DFT results

β-InSe / HSE06@PBE / computed band-gap energy 1.07 eV [experiment: band gap 1.34 eV (as the energy of the lowest free exciton, at 17 K, by optical absorption, on a single crystal)]
Ga4Sb3As [P-43m] / PBEsol / bulk elastic modulus 55 GPa
orthorhombic ordered W0.5Mo0.5Te2 [Pmma, orthorhombic], freestanding sheet, 1 ML / optB88-vdW / harmonic mean of the directional hole effective masses 0.562 m0
hexagonal Cd3Sc [P63/mmc, hexagonal], Ta_Sc center, substituted fraction x = 1/6 / PBE / a-axis lattice constant 6.346 Å / cell length c 4.900 Å / mean distance between the dopant and its 12 nearest neighbours 3.084 Å / change in cell volume per atom -1.660 %
SnO2 [P3221], (0001) surface, 10.6 Å film / LDA / IP 7.79 eV [experiment: SnO2 (P42/mnm): ionisation energy 8.6 eV]
zinc-blende HgSe [F-43m], (110) surface, 11.1 Å film / PBEsol / conduction band minimum below the vacuum level 5.08 eV
monoclinic B6NP5 [Cm, monoclinic], Hg_B center (site 4 of 4), substituted fraction x = 1/24 / PBEsol (remark: doubtful: the moment doesn't fit the electron count, so bands are partly filled on this k-mesh) / computed width of the largest electronic gap close to E_F 1.034 eV / computed HOMO-LUMO gap 0.000 eV
monoclinic AgAl5 [P2/m, monoclinic] / LDA (remark: without LO-TO splitting) / maximum zone-center phonon frequency (no LO-TO splitting) 316 cm-1
cubic Ag3Ca [Pm-3m, cubic] / PET-OMat-S (machine-learned potential) / bulk elastic modulus 54 GPa
rhombohedral N2Zr3(0001) slab [R-3c, rhombohedral], 7.9 Å thick / PET-MAD-S 1.6 (machine-learned potential) / γ_surf 2.58 J/m2
InAlBAs3 [P3m1], (11-20) surface, 5.9 Å film / PBE / IP 4.57 eV
hexagonal Mn3Sn [P63/mmc, hexagonal], Pb_Sn center, substituted fraction x = 1/6 / PBEsol / a-axis lattice constant 5.387 Å / cell length c 4.253 Å / mean distance between the dopant and its 12 nearest neighbours 2.736 Å / change in cell volume per atom 0.888 %
orthorhombic AsMg2Na2Sb(110) slab [Pmma, orthorhombic], 4.5 Å thick / HSE06 / computed smallest direct gap 1.581 eV
ordered Ta0.5Nb0.5, slab model of the (100) surface, approximately 10 Å thick, {100} in cubic notation / PBEsol / a-axis lattice constant 4.631 Å / b 4.647 Å / average nearest-neighbour interatomic distance 2.757 Å / thickness between the outermost atoms 7.888 Å
PbGeS2, sheet / LDA / conduction band minimum below the vacuum level 3.18 eV
Zr2TiSnO8 [I-4m2] / PBE / m_e* 0.78 m0
monoclinic HfN7Nb4Ta2 [C2/m, monoclinic], Pb_Ta center, substituted fraction x = 1/6 / PBE / density of states N(E) averaged over approximately E_F ± 0.4 eV 0.331 states/eV per atom
tetragonal CrO4Ta(110) slab [I41md, tetragonal], 4.6 Å thick / PBEsol / computed band-gap energy 0.78 eV [experiment: bulk CrO4Ta (alloy, P42/mnm): band gap 2.82 eV (UV-vis diffuse reflectance)]
CsKBi2O6 [Fm-3m] / PBEsol / volume per atom 15.6 Å3/atom
monoclinic SeTe5(100) slab [P2, monoclinic], 11.6 Å thick / PBEsol+D3(BJ) / IP 4.91 eV
vacancy-ordered double perovskite Cl6Cs2Sn [Fm-3m, cubic] / PBEsol / formation energy per atom -1.61 eV atom⁻¹
orthorhombic As2Ga3Sb(010) slab [Imm2, orthorhombic], 6.2 Å thick / PBEsol / γ_surf 0.69 J/m2
rhombohedral ordered Al1.5Ga0.5O3 [R3, rhombohedral] / PBE / volume per atom 9.1 Å3/atom
rhombohedral BiSbSeTe2 [R3m, rhombohedral], freestanding sheet, 1 ML / PBE+D3(BJ) (remark: doubtful) / conduction band minimum below the vacuum level 4.13 eV